Task: estimate the r2SCAN+rVV10 result for Sn2SiF8 [C2/m].
Answer: atomic volume 15.1 Å³/atom

Task: estimate the r2SCAN meta-GGA result for layered perovskite TiLaLiO4.
Answer: atomic volume 12.3 Å³/atom
Measurements on it find a volume of 12.28 Å³/atom (diffraction).

Q: What does r2SCAN meta-GGA give for Zr2SrBa2O7 [I4/mmm]?
A: The atomic volume is 15.8 Å³/atom.

Q: What does r2SCAN+rVV10 give for PtSe2 [R-3m]?
A: The atomic volume is 22.6 Å³/atom.
Experimentally, PtSe2 (P-3m1) has a volume of 20.18 Å³/atom (diffraction).

Task: estimate the r2SCAN meta-GGA result for Al5CuS8 [F-43m].
Answer: atomic volume 17.6 Å³/atom

Q: What does r2SCAN+rVV10 give for NbBa3As3O [Pnma]?
A: The atomic volume is 31.6 Å³/atom.

Q: What does r2SCAN meta-GGA give for Ru4Sr4O11 [Pm]?
A: The atomic volume is 12.8 Å³/atom.

Q: What does r2SCAN meta-GGA give for pyrochlore Tc2Sm2O7?
A: The atomic volume is 12.6 Å³/atom.

Task: estimate the r2SCAN meta-GGA result for ScInO3 [R-3].
Answer: atomic volume 12.2 Å³/atom

Task: estimate the r2SCAN meta-GGA result for β-NaFeO2-type InLiS2.
Answer: atomic volume 22.9 Å³/atom
In the lab, it shows a volume of 22.43 Å³/atom (diffraction).

Q: What does r2SCAN meta-GGA give for Rb2Sr2(CO3)3 [I213]?
A: The atomic volume is 14.9 Å³/atom.

Q: What does r2SCAN+U give for BaCaFe4O8 [P-31m]?
A: The atomic volume is 14.0 Å³/atom.
In the lab, it shows a volume of 13.93 Å³/atom (diffraction).